At the PBEsol level, MgZn5O6 (R3) (+1% biaxial strain in the (0001) plane) shows an average volume per atom of 12.0 Å3/atom. According to GW (G₀W₀@PBE), Mg2PCl (R3m) has a calculated lowest direct bandgap of 1.123 eV. At the LDA level, 4H-GeC (P63mc) (started as P63mc (form 1)) shows an average volume per atom of 11.6 Å3/atom. When CuNi2Sn (Fm-3m) is measured, the volume is 13.05 Å³/atom (diffraction). According to PBEsol, L21 CuNi2Sn has an average volume per atom of 12.8 Å3/atom.